First-principles data

crystal	space group	case	theory	result	experimental value
ordered Nb0.75Ta0.25O2	Pmmm, no. 47	-	LDA	DOS within ~0.4 eV of E_F 0.452 states/eV per atom	-
Al4Se3S2	C2/m, no. 12	-	PBEsol	ΔH_f -0.8 eV atom⁻¹	-
V3B2	P4/mbm, no. 127	-	vdW-DF-cx	reflectance (589 nm) 53.63 %; index of refraction at 589 nm 3.839; extinction coefficient k at 589 nm 3.115; index of refraction at 193 nm 1.347; extinction coefficient k at 193 nm 2.496	-
Pd3InSn2Sb6	R-3, no. 148	-	BEEF-vdW	ΔH_f -0.2 eV atom⁻¹	-
LiZrPd2	P63/mmc	-	PBEsol	volume per atom 16 Å3/atom	-
Ag3CuY4Te8	P-4	-	PBEsol	volume per atom 35 Å3/atom	-
Ba2AgAl	R3m, no. 160	-	r2SCAN	volume per atom 43 Å3/atom	-
BaFePtO6	P-31c, no. 163	in the ferromagnetic phase	r2SCAN	ΔH_f -1.4 eV atom⁻¹	-
Ti2WSn	Cmcm, no. 63	under +2.25% shear between [010] and [001]	r2SCAN	DOS within ~0.2 eV of E_F 0.342 states/eV per atom; ΔE vs. the undeformed cell 1.712 meV per atom; τ 1.376 GPa	-
Zr5Al3	I4/mcm, no. 140	-	r2SCAN	volume per atom 21 Å3/atom	-
C18H12	C2/c, no. 15	external pressure of 0.5 GPa	HISS	theoretical minimum direct band gap 3.439 eV; direction-averaged hole mass m_h (harmonic mean) 1.709 mₑ	C18H12 (C2/c) at ambient pressure: optical gap = 3.3 eV (20 K, transmission EELS)
Cr3W3Ge2	R32	-	r2SCAN	DOS within ~0.2 eV of E_F 0.619 states/eV per atom	-
Rb2Pb2AsP	R3m, no. 160	-	SevenNet-l3i5 (machine-learned potential)	elastic stiffness coefficient c44 4.06 GPa; Poisson's ratio (Hill) 0.339; longitudinal wave velocity of the polycrystalline aggregate 2.368 km s⁻¹; transverse sound velocity v_t of the polycrystalline aggregate 1.170 km s⁻¹; Θ_D (elastic) 117.6 K	-
HfZrGe2O8	Cm	-	SevenNet-0 (machine-learned potential)	lowest zone-center optical phonon frequency (negative if imaginary) 79.48 cm⁻¹	-
LiSr2CuO4	P4/mmm, no. 123	-	MACE-MPA-0 (machine-learned potential)	elastic stiffness coefficient c44 41.55 GPa; Poisson's ratio (Hill) 0.268; longitudinal wave velocity of the polycrystalline aggregate 5.977 km s⁻¹; transverse sound velocity v_t of the polycrystalline aggregate 3.363 km s⁻¹; Θ_D (elastic) 465.8 K	-
NbC	Immm	-	r2SCAN	B_0 312 GPa	NbC (Fm-3m): bulk modulus = 307 GPa (initial value from lattice parameter compression, shock-based marker pressure scale, high-pressure X-ray diffraction)
ScPdNiGa	P6_3mc, no. 186	-	PET-OMat-S (machine-learned potential)	ΔH_f -0.7 eV atom⁻¹	-
Sn5S7	P-3m1	+1.6% biaxial strain in the (0001) plane	vdW-DF3-opt2	DOS within ~0.4 eV of E_F 0.396 states/eV per atom	-
ordered K0.25Na0.75I	Cmmm, no. 65	-	HSE06	volume per atom 37 Å3/atom	-
TiCr2AlC2 (chromium titanium aluminium carbide)	P6_3/mmc, no. 194	external pressure of 10 GPa	PBEsol+DMFT	largest paramagnetic-state d-shell local moment at long times 0.439 μ_B; maximum instantaneous local moment of a d shell 1.934 μ_B; quasi-particle mass in units of the bare band mass 1.420	-
SnS2 (tin(IV) sulfide)	P4_2/nmc, no. 137	-	r²SCAN+D3(BJ)	B_0 28 GPa	SnS2 (P-3m1): bulk modulus = 27.9 GPa
MgAgAs-type TiPtGe	-	+0.75% uniaxial strain parallel to [110]	PBEsol+DMFT	largest paramagnetic-state d-shell local moment at long times 0.042 μ_B; maximum instantaneous local moment of a d shell 1.573 μ_B	-
PbMgSe2	Amm2	-	TASK	direction-averaged hole mass m_h (harmonic mean) 0.183 mₑ	-
PF3	Ama2	-	HSE06+D3	density ρ 2.002 g/cm³; mean NN distance 1.576 Å; avg. NN distance at the P site (3 neighbors) 1.576 Å	-